With DFT-PBE, we obtain for the lithium strontium tantalum selenide Li₂SrTa₂Se₇ (I4/mmm) (remark: doubtful: it includes the strain energy of another functional's geometry) a formation energy of -0.88 eV per atom.
With DFT-PBEsol, we obtain for violarite (FeNi₂S₄) (+1.5% biaxial strain in the (111) plane) a volume of 14.3 Å³ per atom. Measurements on unstrained FeNi2S4 (Fd-3m) find a volume of 15.14 Å³/atom (diffraction).
With PBE+U, we obtain for the sodium cobalt niobium oxide Na₂Co₂Nb₄O₁₃ (C2/m) a lattice constant a of 15.85 Å, a lattice constant b of 3.852 Å, a lattice constant c of 9.703 Å and a β of the conventional cell of 98.50 °.
Calculations on CaCdAsI (Pmm2) (+2% uniaxial strain along [001]) with DFT-PBEsol yield a lattice constant a of 4.573 Å, a lattice constant b of 4.814 Å, a lattice constant c of 6.794 Å, a density of 3.934 g/cm³, a mean distance to the nearest neighbour of 2.746 Å and a shortest distance from Cd to its first shell of neighbours of 2.539 Å.
With DFT-r2SCAN, we obtain for the manganese aluminum carbide Mn₂AlC₂ (Cmmm) a density of states within about 0.2 eV of the Fermi level of 0.606 states/eV per atom, a spin polarisation near the Fermi level of -2.57 % and a largest spin moment on one atom of 2.335 μB.
Calculations on In₄Te₂SeS (P3m1) (P3m1 order with 12% unlike pairs) with PBE+D3(BJ) yield a volume of 31.2 Å³ per atom.
With DFT-PBEsol, we obtain for rock salt BaSe (Fm-3m) (at 1 GPa) a volume of 34.3 Å³ per atom. When BaSe (Fm-3m) at ambient pressure is measured, the volume is 35.94 Å³/atom (diffraction).
Calculations on an ultrathin sheet of indium telluride InTe with HSE06@PBE yield an electron affinity of 3.48 eV.
Calculations on the cadmium zinc aluminum oxide CdZnAl₄O₈ (F-43m) (+3% uniaxial strain along [110]) with MACE-MPA-0 (machine-learned potential) yield an energy relative to the unstrained cell of 5.687 meV/atom and a uniaxial stress, positive in tension of 5.913 GPa.
Calculations on SbOF (P2₁/c) with DFT (LDA) (remark: doubtful: it includes the strain energy of another functional's geometry) yield an energy relative to the Pnma structure of 37.72 meV/atom.
Calculations on Ta₂MoOs intermetallic (Fm-3m) with PET-OMat-S (machine-learned potential) yield a bulk modulus of 257 GPa.
Calculations on the titanium tantalum niobium nitride TiTaNbN₃ (Imm2) (+1.2% biaxial strain in the (010) plane) with SevenNet-0 (machine-learned potential) yield an energy relative to the unstrained cell of 5.041 meV/atom and a mean in-plane stress, positive in tension of 6.215 GPa.
Calculations on BaB₂C₆ (Amm2) with DFT-PBE yield a formation energy of -0.24 eV per atom.
With DFT-PBEsol, we obtain for NbW₇ intermetallic (Cmmm) a calculated band gap of 0.00 eV.
Calculations on ordered In₀.₇₅Ga₀.₂₅N (P3m1) with vdW-DF-cx (remark: doubtful: it includes the strain energy of another functional's geometry) yield a formation energy of -0.23 eV per atom.
Calculations on Sr₂Hf₂O₅Te (I422) (at 4 GPa) with DFT-PBEsol yield a calculated smallest direct gap of 1.698 eV.
Calculations on ZrS2 (P-3m1) with DFT-HSE06 yield a calculated smallest direct gap of 2.271 eV.
With PET-OMat-S (machine-learned potential), we obtain for WGe (P-6m2) a volume of 15.9 Å³ per atom.
With DFT-PBEsol, we obtain for the thorium silicide Th₂Si (I4/mcm) a volume of 26.0 Å³ per atom.
Calculations on LaYAl2O6 (I-42m) (-1.5% biaxial strain in the (001) plane, other dimensions held) with DFT-PBEsol yield a hole mass (harmonic mean over directions) of 1.027 m_e, an energy relative to the unstrained cell of 7.374 meV/atom and a mean in-plane stress, positive in tension of -7.463 GPa.
With GFN1-xTB (tight binding), we obtain for 3C-SiC (F-43m) (-1% biaxial strain in the (001) plane) a calculated smallest direct gap of 3.839 eV. In the lab, unstrained SiC (cubic, F-43m) shows a smallest direct gap of 6.0 eV (300 K).
With PBE+D3(BJ), we obtain for the niobium molybdenum sulfide NbMoS₄ (P-6m2) (+1.5% uniaxial strain along [11-20]) a lattice constant a of 3.225 Å, a lattice constant c of 11.94 Å, a density of 4.851 g/cm³, a mean distance to the nearest neighbour of 2.427 Å, a shortest distance from Nb to its first shell of neighbours of 2.446 Å and a longest distance from Nb to its first shell of neighbours of 2.455 Å.
With DFT-r2SCAN, we obtain for the indium sulfide InS (P6₃mc) (remark: doubtful) a density of states within about 0.2 eV of the Fermi level of 0.363 states/eV per atom.
Calculations on the barium calcium hafnium oxide BaCaHf₂O₆ (I-42m) (at 1.5 GPa) with DFT-PBEsol yield a volume of 13.4 Å³ per atom.
Calculations on the indium aluminum nitride In₅Al₂N₇ (R-3m) with PET-MAD-S 1.6 (machine-learned potential) yield a bulk modulus of 204 GPa.
Calculations on ordered Hf₀.₂₅Zr₀.₇₅O₂ (P-4m2) (+2% uniaxial strain along [110], other dimensions held) with DFT-PBEsol yield a calculated smallest direct gap of 3.993 eV.
Calculations on the titanium carbide Ti₈C₅ (R-3m) (at 8 GPa) with DFT-PBE yield a volume of 11.9 Å³ per atom.
Calculations on RuPdZnPb intermetallic (P4mm) (+1.6% biaxial strain in the (001) plane) with PET-MAD-S 1.6 (machine-learned potential) (remark: without LO-TO splitting) yield a highest zone-center phonon of 184 cm⁻¹.
With r2SCAN+D3(BJ), we obtain for B₂NSb (Amm2) (on the lattice of B2NAs) a mean distance to the nearest neighbour of 1.586 Å and a mean distance from the Sb site to its 3 nearest neighbours of 1.946 Å.
With r2SCAN+D3(BJ), we obtain for TaCl₂I₂ (Immm) a volume of 30.3 Å³ per atom.
With DFT-PBE, we obtain for CoAl intermetallic (R-3m) (+0.75% uniaxial strain along [11-20]) a density of states within about 0.2 eV of the Fermi level of 0.861 states/eV per atom, a mean Fermi velocity of 3.543 10⁵ m/s, a spin polarisation near the Fermi level of -29.99 % and a largest spin moment on one atom of 0.683 μB.
Calculations on Si₄C₃Ge (P3m1) with rev-vdW-DF2 yield a formation energy of 0.03 eV per atom.